Computed values

Q: What does DFT (PBEsol) give for Mn2B (I4/mcm) (+3% uniaxial strain along [100], other dimensions held)?
A: The D(E) averaged from about 0.2 eV below to about 0.2 eV above EF is 0.812 states/eV per atom, the ΔE vs. the undeformed cell is 12.00 meV/atom and the uniaxial stress (+ tensile, − compressive) is 15.42 GPa.

Task: estimate the SevenNet-l3i5 (machine-learned potential) result for Ti2In2O7 (No. 12).
Answer: E_f -2.37 eV atom⁻¹

Q: What does PET-OMat-S (machine-learned potential) give for Sn4CuNi2 (No. 166) (remark: without LO-TO splitting)?
A: The ω_max(Γ) is 219 cm-1.

Q: What does DFT (PBEsol) give for Co5W (No. 65)?
A: The E_f is 0.03 eV atom⁻¹.

Q: What does MACE-MPA-0 (machine-learned potential) give for PdCo4Fe2 (No. 160)?
A: The B0 is 171 GPa.

Q: What does hybrid DFT (HSE06) give for InMgTiCl6 (P312) (on the lattice of InCdTiCl6)?
A: The magnetization M is 0.11 Bohr magnetons per atom.

Task: estimate the PET-OMat-S (machine-learned potential) result for SnNi3 (No. 139).
Answer: E_f -0.16 eV atom⁻¹
In the lab, SnNi3 (LT, P63/mmc) shows a formation enthalpy of -99.6 kJ/mol, or -0.258 eV/atom (298 K, nominal composition Ni0.74Sn0.26, tin solution calorimetry).

Q: What does DFT-LDA give for CaHfO3 (R-3)?
A: The average electron effective mass is 0.54 m₀.

Task: estimate the BEEF-vdW result for SrTa2O6 (strontium metatantalate) (No. 12) (biaxially strained by +1% in the (100) plane) (remark: doubtful).
Answer: orientationally averaged effective hole mass (harmonic average) 1.448 m₀

Q: What does DFT (r2SCAN) give for Nb4Ti2ZrHfGe4 (No. 38)?
A: The d_max from Ge to its first coordination shell is 2.800 Å.

Q: What does HSE12s give for C4MnNS5 (C2/c) (at 4 GPa)?
A: The calculated band gap is 1.46 eV.

Task: estimate the DFT (r2SCAN) result for Ga6AsP5 (No. 21) (+0.8% uniaxial deformation along [010]).
Answer: d_max from Ga to its first coordination shell 2.429 Å and average lateral strain -0.240 %

Q: What does rVV10 give for C6H15Cl3CuN2O (No. 33) (external pressure of 0.5 GPa)?
A: The V/N is 9.4 Å³ per atom.
In the lab, C6H15Cl3CuN2O (Pna21) at ambient pressure shows a volume of 9.76 Å³/atom (93 K, diffraction).

Q: What does DFT (r2SCAN) give for CrRh4 (I4/m) (-3% biaxial strain in the (001) plane, other dimensions held)?
A: The magnetization M is 0.35 Bohr magnetons per atom.

Q: What does DFT (r2SCAN) give for AgCu3Pt4Sb8 (No. 164)?
A: The E_f is -0.26 eV atom⁻¹.

Q: What does PET-OMAD-S (machine-learned potential) give for Na2AgCl3 (No. 164) (lattice parameters set to KNa2Cl3 values)?
A: The elastic modulus C11 is 24.30 GPa, the elastic modulus C12 is 13.88 GPa, the elastic modulus C13 is 6.51 GPa, the elastic modulus C33 is 28.88 GPa and the elastic modulus C44 is 2.19 GPa.